Simulation summary

V2Sb [I4/mmm]
functional: PBEsol
volume per atom: 15.3 Å3/atom

InB3NP3 [Pm], at 6 GPa
functional: HSE06
theoretical band gap: 0.00 eV

monoclinic Cd5Hg2STe6 [Cm]
functional: PET-OMat-S+D3(BJ) (machine-learned potential)
formation enthalpy: -0.30 eV atom⁻¹

Ru2Co3Si10 [R-3m]
functional: MACE-MPA-0 (machine-learned potential)
remark: without LO-TO splitting
highest-frequency Γ mode without LO–TO splitting: 349 1/cm

monoclinic TaI3Br [C2/m]
functional: HSE06+D3(BJ)
bulk elastic modulus: 21 GPa

orthorhombic Mg3HfTi2Ag6 [Cmmm], uniaxially strained by +2% along [100]
functional: PBEsol
density of states within about 0.4 eV of the Fermi energy: 0.712 states/eV per atom
degree of spin polarisation around E_F: 6.21 %
maximum site-projected spin moment: 0.813 μ_B
E(ε) − E(0): 1.382 meV atom⁻¹
axial stress under uniaxial loading (tensile positive): 1.512 GPa

monoclinic ZnBi2O6 [C2]
functional: LDA
density of states within about 0.2 eV of the Fermi energy: 0.192 states/eV per atom

orthorhombic UGa [Cmmm], unrelaxed symmetry: Cmcm
functional: MACE-MPA-0 (machine-learned potential)
total energy with respect to the Cmmm structure: 0.00 meV atom⁻¹

tetragonal FeCo2InN [P4/mmm]
functional: PBEsol
formation enthalpy: -0.13 eV atom⁻¹

rhombohedral BeCd3TeSe3 [R3m]
functional: PBEsol
effective mass of electrons: 0.10 m_e

CdSe [P63/mmc]
functional: LDA
polycrystalline shear modulus in the Voigt-Reuss-Hill approximation: 15.82 GPa
isotropic Young's modulus in the Voigt–Reuss–Hill (VRH) scheme: 43.76 GPa
polycrystalline Poisson's ratio ν (Hill average): 0.383
measured: CdSe (P63mc): shear modulus = 15.29 GPa (polycrystal, 295 K, from pulse-echo speeds of sound), Young's modulus = 42 GPa, Poisson's ratio = 0.37

monoclinic HfZr3S3Se5 [Cm], [010], [100] shear strain component = +4.5%
functional: r²SCAN+rVV10
theoretical direct band gap: 0.753 eV

monoclinic CoNb2Si2 [C2/m]
functional: PET-OMat-S (machine-learned potential)
volume per atom: 14.4 Å3/atom

Co3Cu3Sn2 [Pmmm]
functional: rev-vdW-DF2
remark: doubtful: it includes the strain energy of another functional's geometry
formation enthalpy: 0.09 eV atom⁻¹

monoclinic Zn2Si2P3Sb [C2]
functional: M05
theoretical direct band gap: 2.434 eV

rhombohedral SnZnSSe [R3m]
functional: PET-MAD-S 1.6 (machine-learned potential)
volume per atom: 27.6 Å3/atom

alpha-MoO3 [Pnma], (010) biaxial strain, ε_∥ = +2.4%, ε_⊥ = 0
functional: HSE06
theoretical band gap: 3.61 eV
measured: unstrained MoO3 (orthorhombic alpha-MoO3, Pnma): band gap = 3.2 eV

orthorhombic NbCo [Pnma]
functional: PET-OMat-S (machine-learned potential)
polycrystalline shear modulus in the Voigt-Reuss-Hill approximation: 35.66 GPa
isotropic Young's modulus in the Voigt–Reuss–Hill (VRH) scheme: 100.8 GPa
polycrystalline Poisson's ratio ν (Hill average): 0.413
v_L (polycrystal): 5.221 km/s
isotropic aggregate V_S: 2.010 km/s
θ_D from the mean sound velocity: 279.7 K

trigonal MgSnZn4O6 [P3]
functional: SevenNet-l3i5 (machine-learned potential)
bulk elastic modulus: 96 GPa

orthorhombic FeB [Cmcm], uniaxially strained by +1.5% along [010]
functional: TPSS
remark: doubtful
volume per atom: 8.0 Å3/atom
measured: unstrained FeB (Pnma): volume = 8.23 Å³/atom (300 K, diffraction)

YInPt2O7 [Imma]
functional: r²SCAN
volume per atom: 11.7 Å3/atom

rhombohedral TiSTe [R-3m]
functional: r²SCAN-L
remark: doubtful: it includes the strain energy of another functional's geometry
formation enthalpy: -1.14 eV atom⁻¹

monoclinic Ga2AlAsSe3 [Cm]
functional: PET-MAD-S 1.6 (machine-learned potential)
bulk elastic modulus: 41 GPa

AlW3 [Immm]
functional: r²SCAN
mass density: 15.41 g/cm3
average distance from each atom to its closest neighbor: 2.678 Å
unit-cell parameter a: 3.199 Å
unit-cell parameter b: 4.433 Å
c lattice constant: 8.793 Å
average distance from the Al site to its 14 nearest neighbors: 2.909 Å